PBE run on Hf1 Nb1 O8 Zr2 (P4̄m2, no. 115) finished: calculated bandgap = 0.00 eV
PBE run on Cl1 Cr1 O1, 2D form finished: electron affinity χ = 4.81 eV
MACE-MPA-0 (machine-learned potential) run on Br1 Cs1 I2 Sn1 (Imma, no. 74), C2/m-ordered finished: v_t (polycrystal) = 1.389 km/s, Θ_D (elastic) = 128.5 K
SevenNet-l3i5 (machine-learned potential) run on B20 NiSi finished: ΔH_f = -0.44 eV/atom; vs experimental value: NiSi (Pnma): formation enthalpy -86.3 kJ/mol, or -0.447 eV/atom
r2SCAN+rVV10 run on beta-InSe finished: lowest optical-branch frequency at the BZ center (negative for an imaginary mode) = 17.95 cm⁻¹
HSE06 run on F4 Mg1 Mn1 (Cmmm, no. 65), uniaxial strain ε = +3% along [010] finished: maximum local spin moment = 4.651 Bohr magnetons
PBEsol run on Ni4GeSi (C2/m), at 6 GPa finished: DOS within ~0.2 eV of E_F = 0.368 states/eV per atom
PBEsol run on Co3 Ni4 Si4 (P3m1, no. 156) finished: ΔH_f = -0.50 eV/atom
PBE run on ordered Hf₀.₂₅Ti₀.₇₅Si₀.₇₅Ge₀.₂₅ (Pm, no. 6), uniaxial strain ε = +2% along [001] finished: unit cell dimension a = 5.089 Å, b-axis lattice constant = 3.680 Å, c lattice constant = 6.825 Å, ρ_calc = 6.223 g cm⁻³, mean nearest-neighbour (NN) spacing = 2.535 Å, shortest center-to-vertex distance in the Si coordination polyhedron = 2.413 Å
PBE run on ordered Hf₀.₄Zr₀.₆O₂ (I4/mmm, no. 139), biaxial ε_∥ = +2%, (001) plane finished: perpendicular strain ε_⊥ along the (001) normal = -0.655 %
WC run on Ga4AlP5 (Cm), +2% biaxial strain in the (001) plane, other dimensions held finished: calculated bandgap = 1.36 eV
GLLB-SC run on ordered Mg₀.₇₅Zn₀.₂₅S₀.₇₅Se₀.₂₅ (Pmm2, no. 25), -3% biaxial (001) strain at constant perpendicular cell length (remark: doubtful) finished: harmonic average of the effective mass of holes over crystal directions = 0.939 m0
r2SCAN0 run on H4 Na2 Ni1 O10 Se2 (P1̄, no. 2), biaxial ε_∥ = +2%, (100) plane finished: calculated bandgap = 6.04 eV
LDA run on Pb1 S2 Sn1 (Pmc2₁, no. 26) finished: calculated bandgap = 0.76 eV; vs experimental value: Pb1 S2 Sn1 (Pnma): optical gap 1.05 eV
PBE run on Ti3WCo8 (R3m) (remark: doubtful: it includes the strain energy of another functional's geometry) finished: ΔH_f = -0.15 eV/atom
HSEsol run on Br2 Co1 S2 V1, 2D form, biaxially strained in plane by +0.75% finished: maximum local spin moment = 1.921 Bohr magnetons
PBEsol run on As1 Ge2 V1, 2D form, biaxially strained in plane by -0.5% finished: workfunction = 4.45 eV
CHGNet 0.3.0 (machine-learned potential) run on Sn3SeTe2 (P-3m1) finished: mean atomic volume = 31.2 Å3/atom
PBE run on Co2 Fe5 (Fmmm, no. 69), biaxial ε_∥ = -1.2%, (001) plane finished: unit cell dimension a = 2.803 Å, b-axis lattice constant = 3.981 Å, c lattice constant = 28.39 Å, ρ_calc = 8.325 g cm⁻³, mean nearest-neighbour (NN) spacing = 2.434 Å, shortest center-to-vertex distance in the Fe coordination polyhedron = 2.434 Å
PBE run on H4 Li2 Pd1 (I4/mmm, no. 139), +3% biaxial (001) strain at constant perpendicular cell length finished: mean nearest-neighbour (NN) spacing = 1.825 Å, shortest center-to-vertex distance in the Pd coordination polyhedron = 1.650 Å, longest Pd–X distance (X = first-shell neighbor) = 1.650 Å
rigid-ion Morse (force field) run on Cu2 O1 (Pn3̄m, no. 224), biaxial ε_∥ = +2.4%, (110) plane finished: mean atomic volume = 13.1 Å3/atom; vs experimental value: unstrained Cu2 O1 (Pn-3m): volume 12.97 Å³/atom (diffraction)
PBE0@PBE run on SnS2 (Fd-3m), +0.8% uniaxial strain along [111] finished: calculated bandgap = 2.69 eV; vs experimental value: unstrained SnS2 (hexagonal, P-3m1): band gap 2.3 eV
GW (G0W0@PBE) run on ordered Ba₀.₅Sr₀.₅HfO₃ (P4/mmm, no. 123) finished: calculated minimum direct band gap = 5.465 eV
PBEsol run on V3W4N7 (P3m1), +0.8% uniaxial strain along [0001] finished: mean atomic volume = 9.4 Å3/atom
PET-OMat-S (machine-learned potential) run on C1 Ge1 Pb1 Sn1 (P3m1, no. 156), biaxial ε_∥ = -1.5%, (0001) plane finished: mean atomic volume = 24.1 Å3/atom
PBE run on ordered Mg₀.₅Zn₀.₅O (P3m1, no. 156) finished: mean atomic volume = 12.3 Å3/atom
PBEsol run on ordered In₀.₅Ga₀.₅P₀.₅As₀.₅ (P3m1, no. 156), -2.4% biaxial (0001) strain at constant perpendicular cell length finished: energy relative to the unstrained structure = 14.48 meV per atom, mean biaxial stress (tension positive) = -4.142 GPa
MEAM (force field) run on fcc Ni, biaxial ε_∥ = +0.75%, (001) plane finished: energy relative to the unstrained structure = 0.899 meV per atom, mean biaxial stress (tension positive) = 1.751 GPa
PET-MAD-S 1.6 (machine-learned potential) run on ordered Sn₀.₅Ge₂.₅N₄ (Pm, no. 6) finished: ΔH_f = -0.08 eV/atom
PBE run on ordered GeZr₀.₅Ti₀.₅O₃ (Pmm2, no. 25) finished: calculated minimum direct band gap = 2.239 eV
PBE run on Mn1 S1 (R3̄m, no. 166), biaxial ε_∥ = -2.25%, (0001) plane finished: highest Γ-point phonon frequency of the simulation cell = 289.9 cm⁻¹, maximum local spin moment = 4.105 Bohr magnetons, energy relative to the unstrained structure = 7.883 meV per atom, mean biaxial stress (tension positive) = -3.236 GPa; vs experimental value: unstrained Mn1 S1 (α, Fm-3m): ordered moment 5 μB (for Mn, low temperature, neutron diffraction)
r2SCAN run on ordered SrHf₀.₅Zr₀.₅O₃ (P4/mmm, no. 123), in the unit cell of Ba₂HfZrO₆ finished: effective mass of electrons = 0.55 m0